Computed values

Crystal  Symmetry  System  observed  Theory  Result
CoZrP  F-43m  -  -  PBEsol  computed smallest direct gap 2.012 eV
ZnLa2O4  Cmce  -  -  SevenNet-l3i5 (machine-learned potential)  volume 14.4 Å³ per atom
W  Im-3m  -  volume = 15.85 Å³/atom (diffraction)  LDA  volume 15.4 Å³ per atom
tetragonal GaMn3  -  -  saturation moment per atom = 0.1 μB (D0_22)  revTPSS  net moment 0.42 μB per atom
spinel Rh2CoO4  -  +1% isotropic strain within the (001) plane  -  MACE-MPA-0 (machine-learned potential)  volume 11.5 Å³ per atom
Pt6FeMn  P4/mmm  +1.5% strain along [110], no Poisson relaxation  -  r2SCAN  mean distance to the nearest neighbour 2.751 Å; shortest distance from Pt to its first shell of neighbours 2.750 Å; longest distance from Pt to its first shell of neighbours 2.796 Å
K2NiF4-type RuBa2O4  I4/mmm  under uniaxial strain of +2% in the [100] direction  -  PBE  density of states within about 0.2 eV of the Fermi level 0.559 states/eV per atom; energy relative to the unstrained cell 1.516 meV/atom; uniaxial stress, positive in tension 1.826 GPa
Na2CdSnSe4  I-42m  on the lattice of Na2CdSnTe4  -  r2SCAN  computed smallest direct gap 1.876 eV
Si6Ge3CSn2  P1  +3% isotropic strain within the (010) plane  -  PBEsol  lattice constant a 6.899 Å; lattice constant b 6.728 Å; lattice constant c 6.927 Å; density 4.125 g/cm³; mean distance to the nearest neighbour 2.248 Å; shortest distance from C to its first shell of neighbours 1.980 Å
Mn2SiTeO7  Cm  -2.4% (001) biaxial strain, out-of-plane dimension fixed  -  WC  net moment 0.73 μB per atom
BaMg4  I4/mmm  -  -  PBEsol  density of states within about 0.2 eV of the Fermi level 0.842 states/eV per atom; elastic constant C11 21.35 GPa; elastic constant C12 26.92 GPa; elastic constant C13 24.04 GPa; elastic constant C33 38.69 GPa; elastic constant C44 15.66 GPa
Pd  Fm-3m  at 1.5 GPa  -  revTPSS  density of states within about 0.2 eV of the Fermi level 2.070 states/eV per atom; mean Fermi velocity 3.022 10⁵ m/s
MnSi2  I4/mmm  -  -  LDA  computed band gap 0.00 eV
Mo2Se2STe  -  sheet  -  HSE06  computed band gap 1.90 eV
Zr2LaKO6  P4/mmm  in the KLaTi2O6 lattice  -  PBEsol  lowest optical phonon at the zone centre (negative if imaginary) -178.3 cm⁻¹; mean electronic relative permittivity 4.789; long-wavelength refractive index (mean over directions) 2.188; birefringence (extraordinary less ordinary index) -0.055
MgPbSSe  Pmm2  -  -  GLLB-SC  mean electron mass 0.49 electron masses